DFT results

* PdPtI4 (Pc): GLLB-SC directionally averaged hole effective mass (harmonic mean) 0.698 m_0
* Ba2BiSbO6 (R-3, No. 148): MACE-MPA-0 (machine-learned potential) volume per atom 16 A^3/atom [experimental value: volume = 15.66 Å³/atom (diffraction)]
* Sc2AlN3 (Immm, No. 71): GGA-PBEsol (remark: doubtful) me* 0.30 m_0
* K2PtC2 (P-3m1), +2% uniaxial strain along [11-20]: r²SCAN strain energy Es 0.853 meV atom⁻¹, σ (uniaxial, tension positive) 0.576 GPa
* ZnGeSi2N4 (I-4): LDA volume per atom 11 A^3/atom
* Mo3Cr3Sn2 (R32, No. 155): GGA-PBE volume per atom 16 A^3/atom
* Ti5Nb2N7 (C2/m, No. 12), C2/m order with 33% unlike pairs: LDA electronic density of states near the Fermi level (within about 0.4 eV) 0.399 states/eV per atom, total energy minus that of the C2/m configuration in which 48% of pairs are unlike 2.116 meV atom⁻¹
* LuIn3 (Pm-3m, No. 221): revPBE formation energy per atom -0.3 eV atom⁻¹
* HCrO2 (Pm, No. 6), +2.4% uniaxial strain along [001]: SevenNet-l3i5 (machine-learned potential) volume per atom 9 A^3/atom [experimental value: unstrained HCrO2 (Pmn21): volume = 7.82 Å³/atom (diffraction)]
* InGaP2 (P3m1), -4.5% biaxial strain in the (0001) plane: r²SCAN (remark: without LO-TO splitting) maximum zone-center phonon frequency (no LO-TO splitting) 395 1/cm [experimental value: unstrained InGaP2 (alloy, F-43m): highest zone-centre phonon = 372 cm⁻¹ (infrared transmission)]
* GeSiO2S2 (C2, No. 5): HSE06@PBE theoretical band gap 3.6 eV
* TiPtP2Cl2 (P2/m, No. 10): r²SCAN (remark: doubtful) electronic density of states near the Fermi level (within about 0.2 eV) 0.225 states/eV per atom
* cubic perovskite calcium titanate, started as Cmmm: r²SCAN formation energy per atom -3.4 eV atom⁻¹ [experimental value: CaTiO3 (Pnma): formation enthalpy = -1660.6 kJ/mol (298 K)]
* ordered PbS0.5Se0.5, freestanding sheet: LDA theoretical band gap 1.2 eV
* H2Sb2HfO6 (P-3m1, No. 164), at 6 GPa: HSE06@PBE theoretical band gap 4.5 eV
* KNaSi7 (P3m1, No. 156): r2SCAN+SOC theoretical band gap 0.0 eV
* Ag2PbGeTe4 (Ama2, No. 40): mBJ theoretical smallest direct gap 1.009 eV
* B6N5P (R32): LDA theoretical band gap 1.8 eV
* fcc nickel: r2SCAN+rVV10 magnetic moment 0.7 μ_B/atom [experimental value: saturation moment per atom = 0.6 μB (bulk value)]
* NbMoO4 (C2/m, No. 12), +2.4% biaxial strain in the (010) plane: GGA-PBEsol theoretical band gap 0.0 eV
* Al2Ga2P3As (Pm, No. 6): GFN1-xTB (tight binding) volume per atom 22 A^3/atom
* TiSn3Se8 (C2/m, No. 12): PBE+D3(BJ) formation energy per atom -0.5 eV atom⁻¹
* zeta-niobium pentoxide, -1.5% uniaxial strain along [100]: GGA-PBEsol unit-cell edge length a 12.60 angstrom, b-axis length 4.912 angstrom, length of lattice vector c 5.571 angstrom, density 5.285 g cm⁻³, mean NN distance 1.859 angstrom, minimum first-shell coordination distance d_min of O 1.803 angstrom [experimental value: Nb2O5 (C2/c): a = 12.73 Å (crystal structure determination, on the paper's own axes); unstrained Nb2O5 (B, C2/c): density = 5.29 g/cm³ (X-ray)]
* LiBiO3 (lithium bismuthate) (R-3c, No. 167): GGA-PBEsol volume per atom 12 A^3/atom
* Pb3Hg2S5 (C2/m): vdW-DF-cx formation energy per atom -0.6 eV atom⁻¹
* Sn3GeTe4 (R3m): PBE0 theoretical band gap 0.9 eV
* Ba4FeNiO8 (Pc), +2.25% biaxial strain in the (001) plane: CHGNet 0.3.0 (machine-learned potential) volume per atom 18 A^3/atom
* AgI (F-43m): SevenNet-0+D3(BJ) (machine-learned potential) volume per atom 34 A^3/atom [experimental value: volume = 34.31 Å³/atom (diffraction)]
* AlGa3P3N (R3m, No. 160): GGA-PBEsol volume per atom 18 A^3/atom
* ordered W0.75Mo0.25S2 (Imm2, No. 44), +0.75% biaxial strain in the (010) plane: PBE+D3(BJ) longest S–X distance (X = first-shell neighbor) 2.412 angstrom, strain perpendicular to the (010) plane -0.238 %
* NaAgB2Se4 (I422, No. 97), at 4 GPa: GGA-PBEsol theoretical smallest direct gap 0.874 eV
* BaSrHf2O6 (Fm-3m, No. 225), -1.5% biaxial strain in the (001) plane: GGA-PBEsol density 8.150 g cm⁻³, mean NN distance 2.214 angstrom, minimum first-shell coordination distance d_min of Sr 2.880 angstrom, longest Sr–X distance (X = first-shell neighbor) 2.912 angstrom, strain perpendicular to the (001) plane 0.713 %